Calculated properties

Rb2PdTe (Cmcm) by HSE06 => calculated bandgap energy 1.70 eV
Be2ScF7 (C2/m) by r2SCAN => calculated bandgap energy 7.45 eV
Pr2O3 (R-3c) by HSE06 (remark: 4f levels left out) => calculated bandgap energy 5.16 eV; vs experimental value: Pr2O3 (P-3m1): optical gap 3.9 eV (at an unstated temperature, on a single crystal)
MoFeSi (Cmcm) by PBE => calculated bandgap energy 0.00 eV
InTe2O5F (C222_1) by HSE06 => calculated bandgap energy 4.63 eV
YZrO2N (R3m) by HSE06 => calculated bandgap energy 3.05 eV
Cu6B24S13 (F23) by r2SCANh => calculated bandgap energy 2.43 eV
Ag(AsF6)F (Imma) by r2SCAN => calculated bandgap energy 1.15 eV
Rb2FeVO5 (P2_1) by HSE06 => calculated bandgap energy 4.49 eV
SrAu2O4 (I4_1/a) by HSE06 => calculated bandgap energy 3.28 eV
Li2ZnGeO4 (Pc) by DD-r2SCANH with spin-orbit coupling => calculated bandgap energy 6.86 eV
Nb13Sb3 (Fm-3) by PBE => calculated bandgap energy 0.00 eV
Eu3(AsO4)2 (R-3m) by r2SCAN => calculated bandgap energy 0.00 eV
rhombohedral Ba2BiTaO6 by HSE06 => calculated bandgap energy 3.62 eV; vs experimental value: Ba2BiTaO6 (R-3): band gap 3.2 eV (film, 40 nm, optical absorption)
KLiBeF4 (P6_3) by HSE06 => calculated bandgap energy 9.29 eV
CsMoCl4 (Cmcm) by r2SCAN+U+rVV10 => calculated bandgap energy 2.30 eV
TlPb2Br5 (I4/mcm) by r2SCAN+rVV10 => calculated bandgap energy 3.28 eV
NaFe(PO4)(OH) (P-1) by r2SCAN+U => calculated bandgap energy 2.82 eV
Zr2TiZn (Fm-3m) by PBE => calculated bandgap energy 0.00 eV
magnesite (MgCO3) (R-3c) by r2SCAN => calculated bandgap energy 5.78 eV
Mo3O5F (Pmn2_1) by PBE => calculated bandgap energy 0.00 eV
FeMoF6 (Imma) by r2SCAN+U => calculated bandgap energy 1.21 eV
TlAgS (Pnma) by HSE06 with spin-orbit coupling => calculated bandgap energy 1.29 eV
La2Pt3Zn14 (R-3m) by r2SCAN => calculated bandgap energy 0.00 eV
Hf2GeO6 (C2/c) by HSE06 => calculated bandgap energy 5.60 eV
CsGaBr3 (Fm-3m) by HSE06 => calculated bandgap energy 1.15 eV
RbBr3 (I4/mcm) by HSE06 => calculated bandgap energy 3.05 eV
NbMoO3Br5 (P1), no spin by vdW-DF3-opt2 => calculated bandgap energy 0.86 eV
BiTeI (P3m1) by HSE06 => calculated bandgap energy 1.70 eV; vs experimental value: band gap 0.38 eV (trigonal layered ambient-pressure phase)
Tl9LaTe6 (I4/m) by HSE06 => calculated bandgap energy 0.77 eV
Na2TiO3 (Cmc2_1) by HSE06 => calculated bandgap energy 5.70 eV
Bi2SeS2 (Pnma) by HSE06 => calculated bandgap energy 1.63 eV